DFT results

- gallium nitride, in the unit cell of AlN: PBE (remark: without LO-TO splitting) top zone-centre optical mode 749 cm⁻¹ [expt.: unstrained GaN (P63mc): highest zone-centre phonon = 692 cm⁻¹ (300 K, inelastic x-ray scattering)]
- WSn₂S₂Se₄ in P3m1: r2SCAN DOS within ~0.2 eV of EF 0.194 states/eV per atom
- TiNbGeSi₃ in C2, uniaxial [100] strain of -0.5%: SevenNet-0 (machine-learned potential) E(ε) − E(0) 0.172 meV per atom, uniaxial stress (+ tensile, − compressive) -0.746 GPa
- CoPdSi2 in P21, +2% biaxial strain in the (100) plane: PBEsol theoretical energy gap 0.0 eV
- ordered Sn₀.₂₅Si₀.₇₅C in P-43m, uniaxial [111] strain of -0.5%: PET-MAD-S 1.6 (machine-learned potential) (remark: without LO-TO splitting) top zone-centre optical mode 833 cm⁻¹
- Zr₃Ti₄N₇ in C2/m, uniaxial [001] strain of -1.6%: PBE DOS within ~0.4 eV of EF 0.393 states/eV per atom
- Na2HOI in Pnma: PBEsol K0 12 GPa
- cubic perovskite BiGaO₃: MACE-MPA-0+D3(BJ) (machine-learned potential) longitudinal acoustic velocity (polycrystalline average) 5.728 km s⁻¹, transverse acoustic velocity vT in polycrystalline form 3.020 km s⁻¹, Debye temperature from elastic constants 443.3 K
- tetragonal lithium metaborate: PET-OMAD-S (machine-learned potential) atomic volume 7 Å3/atom [expt.: LiBO2 (P21/c): volume = 9.26 Å³/atom (diffraction)]
- Sb₃N₅ in Cmcm: revPBE theoretical min. direct gap 0.443 eV
- HfO2, sheet, +1.2% biaxial strain in its plane: PBEsol ionization potential 7.8 eV
- WReSSe₃, free-standing 2D crystal, ε_biax = +3% in plane: r2SCAN DOS within ~0.2 eV of EF 0.519 states/eV per atom